Within DFT (PBEsol), La₄O₁₂Si₂Zr [R3̄] is found to have a mean atomic volume of 12 Å3/atom.
Within SevenNet-l3i5 (machine-learned potential), AsFeLi [P4/nmm] (remark: doubtful: it relaxed to a cell whose proportions differ from the given one's by over 8%) is found to have a mean atomic volume of 15 Å3/atom. In experiments on it, the volume is 14.94 Å³/atom (100 K, diffraction).
Within PET-MAD-S 1.6 (machine-learned potential), AuBiTe₄ [P2/m] is found to have a mean atomic volume of 33 Å3/atom.
Cu₂Fe₄NiPt [Amm2] was studied in PET-OMat-S (machine-learned potential), where its mean atomic volume equals 12 Å3/atom.
Within PBE+D4, rock salt HRb [Fm3̄m] is found to have a mean atomic volume of 26 Å3/atom. Experiment gives it a volume of 27.50 Å³/atom (diffraction).
Within MACE-MPA-0 (machine-learned potential), α-Co is found to have a mean atomic volume of 11 Å3/atom. In experiments on it, the volume is 11.08 Å³/atom (diffraction).
Al₄As₃Sb [P4̄3m] was studied in PBE+D3(BJ), where its mean atomic volume equals 25 Å3/atom.
diamond-cubic Ge [Fd-3m] was studied in DFT (PBE), where its mean atomic volume equals 24 Å3/atom. Experiment gives it a volume of 22.64 Å³/atom (298 K, diffraction).
As₂Ga₃P [I4̄m2] was studied in DFT (PBEsol), where its mean atomic volume equals 22 Å3/atom.
Within DFT (PBEsol), Pt2Si [P-62m] is found to have a mean atomic volume of 14 Å3/atom. Experiment gives Pt2Si (I4/mmm) a volume of 15.49 Å³/atom (diffraction).
Within DFT (PBE), GaAlS3 [C2/m] is found to have a mean atomic volume of 20 Å3/atom.
Within PET-OMAD-S (machine-learned potential), MoTa₃ [Fm3̄m] is found to have a mean atomic volume of 17 Å3/atom.